Formula & Space group & Case & experimental value & Theory & Remark & Result \\
\hline
orthorhombic Ta-Ni compound TaNi$_{5}$ & #65 & -0.75% equibiaxial strain in (001) & - & r2SCAN meta-GGA & without LO-TO splitting & highest zone-center phonon frequency 280 cm-1 \\
tetragonal Cd$_{2}$GeSiP$_{4}$ & #82 & keeping the Cd$_{2}$GeSiAs$_{4}$ lattice & - & HSE03+SOC & - & calculated smallest direct gap 1.192 eV \\
orthorhombic CaNiC$_{2}$ (calcium nickel carbide) & #38 & - & - & DFT-LDA & - & volume 12 Å³/atom \\
triclinic AlBr$_{2}$I & #2 & - & - & r2SCAN+D3(BJ) & - & lowest optical phonon at the zone centre (negative if imaginary) 24.20 cm⁻¹ \\
orthorhombic Ti-Ru-Al compound TiRu$_{3}$Al$_{2}$ & #65 & - & - & DFT (PBEsol) & - & formation energy -0.7 eV/atom \\
InB3As2Sb2 & R3m & - & - & PET-MAD-S 1.6 (machine-learned potential) & - & formation energy 0.2 eV/atom \\
orthorhombic YSc$_{2}$AlN$_{4}$ (yttrium scandium aluminum nitride) & #65 & +2.4% equibiaxial strain in (010) & - & HSE06 hybrid DFT & - & calculated band gap 1.3 eV \\
CsRbCd2P2 & P-3m1 & - & - & r2SCAN meta-GGA & - & hole mass (harmonic mean over directions) 0.133 m_e \\
tetragonal Hf-Zr-Zn compound HfZr$_{3}$Zn$_{2}$ & #99 & keeping the HfZr$_{3}$Cu$_{2}$ lattice & - & DFT (PBEsol) & without LO-TO splitting & highest zone-center phonon frequency 205 cm-1 \\
tetragonal Al-Y compound Al$_{2}$Y & #139 & keeping the Mg$_{2}$Y lattice & unstrained Al2Y (Fd-3m): band gap = 0 eV (a metal, no gap) & r2SCAN meta-GGA & - & calculated band gap 0.0 eV \\
cubic Mo-Zn compound MoZn$_{7}$ & #225 & - & - & optPBE-vdW & - & density of states within about 0.2 eV of the Fermi level 0.304 states/eV per atom \\
monoclinic RuPSe & #14 & at p = 9 GPa & - & r2SCAN meta-GGA & - & calculated band gap 0.4 eV \\
monoclinic W$_{2}$TaVC$_{2}$ (tungsten tantalum vanadium carbide) & #8 & - & - & DFT (PBEsol) & - & formation energy -0.3 eV/atom \\
trigonal Cd$_{3}$Zn$_{3}$SeTe$_{5}$ & #156 & - & - & DFT (PBEsol) & doubtful: the gap is so narrow that the bands may be inverted & mean electron effective mass 0.07 m_e \\
tetragonal Hf-V-Au compound Hf$_{2}$VAu & #123 & - & - & PET-OMat-S (machine-learned potential) & without LO-TO splitting & highest zone-center phonon frequency 221 cm-1 \\
orthorhombic moly disilicide & #63 & - & MoSi2 (I4/mmm): highest zone-centre phonon = 440 cm⁻¹ (Raman scattering) & vdW-DF2 & without LO-TO splitting & highest zone-center phonon frequency 308 cm-1 \\